When PbHfO3 (Pbam) is calculated with r2SCAN, the calculated least direct gap is 3.24 eV and the calculated band gap with spin-orbit coupling is 2.92 eV. As measured, it has a band gap of 3.4 eV (perovskite, optical measurement). We ran HSE06 on AgUBr6 (silver uranium bromide) (P-31m) and found that its calculated least direct gap is 2.24 eV. We ran HSE06 on BaGeTeO6 (P-6c2) and found that its calculated least direct gap is 5.26 eV, its calculated band gap with spin-orbit coupling is 4.95 eV and its calculated least direct gap with spin-orbit coupling is 5.25 eV. When Dy2(SO3)2(SO4)·2H2O (C2/c) is calculated with HSE06 (remark: 4f levels left out), the calculated least direct gap is 6.88 eV. When RbHSO4 (P21/c) is calculated with r2SCAN, the calculated least direct gap is 6.28 eV. We ran r2SCAN on Li2TlHgF8 (lithium thallium mercury fluoride) (I-4m2) and found that its calculated least direct gap is 0.79 eV and its calculated band gap with spin-orbit coupling is 0.73 eV. When BaVF6 (barium vanadium fluoride) (P-1) is calculated with HSE06, the calculated least direct gap is 3.35 eV. When CoVBr6 (cobalt vanadium bromide) (C2/m) is calculated with HSE06, the calculated least direct gap is 1.59 eV. We ran HSE06 on YMgCrS4 (yttrium magnesium chromium sulfide) (Imma) and found that its calculated least direct gap is 2.55 eV. When CaCu2O3 (Pmmn) is calculated with HSE06, the calculated least direct gap is 3.50 eV. We ran HSE06 on Bi2Cr3O8 (P63mc) and found that its calculated least direct gap is 0.33 eV. We ran HSE06 on Zn2(TeO3)Cl2 (Pccn) and found that its calculated least direct gap is 5.11 eV, its calculated band gap with spin-orbit coupling is 5.00 eV and its calculated least direct gap with spin-orbit coupling is 5.04 eV. When C20H16N2O8 (P-1) is calculated with r2SCAN+rVV10, the calculated least direct gap is 2.16 eV. We ran HSE06 on C16H16CaO5S (Cmc21) and found that its calculated least direct gap is 5.01 eV and its calculated band gap with spin-orbit coupling is 4.96 eV. When V2MoSe4S2 (P3m1) is calculated with HSE06, the calculated least direct gap is 1.16 eV. When ordered ZnSe0.8S0.2 (R3m) is calculated with GW (G0W0 from r2SCAN), the calculated least direct gap is 2.75 eV, the quasiparticle weight at valence top is 0.78, the quasiparticle weight at conduction bottom is 0.81, the calculated band gap with spin-orbit coupling is 2.63 eV and the calculated least direct gap with spin-orbit coupling is 2.63 eV. When ZnSe0.8S0.2 (P63mc) is measured, the band gap is 2.84 eV (nanostructure, UV-vis absorption edge). When AmSn(PO4)2 (C2/m) is calculated with HSE06, the calculated least direct gap is 0.98 eV. When BiInO3 (Pna21) is calculated with HSE06, the calculated least direct gap is 4.30 eV, the calculated band gap with spin-orbit coupling is 3.75 eV and the calculated least direct gap with spin-orbit coupling is 3.84 eV. We ran HSE06 on BiMnS2Cl (Pnma) and found that its calculated least direct gap is 2.89 eV and its calculated band gap with spin-orbit coupling is 2.04 eV. When Na3PmBi2Te6 (C2/m) is calculated with HSE06 (remark: 4f levels left out), the calculated least direct gap is 2.44 eV. When CaP6N12H4 (Cmce) is calculated with HSE06, the calculated least direct gap is 5.67 eV and the calculated band gap with spin-orbit coupling is 5.67 eV. We ran HSE06 on Th2Te3O11 (P21/c) and found that its calculated least direct gap is 4.26 eV, its calculated band gap with spin-orbit coupling is 4.23 eV and its calculated least direct gap with spin-orbit coupling is 4.26 eV. We ran HSE06 on CsKHgBr4 (P21/m) and found that its calculated least direct gap is 3.47 eV, its calculated band gap with spin-orbit coupling is 3.39 eV and its calculated least direct gap with spin-orbit coupling is 3.39 eV. When aminophenazone (P21) is calculated with r2SCAN+rVV10, the calculated least direct gap is 3.79 eV.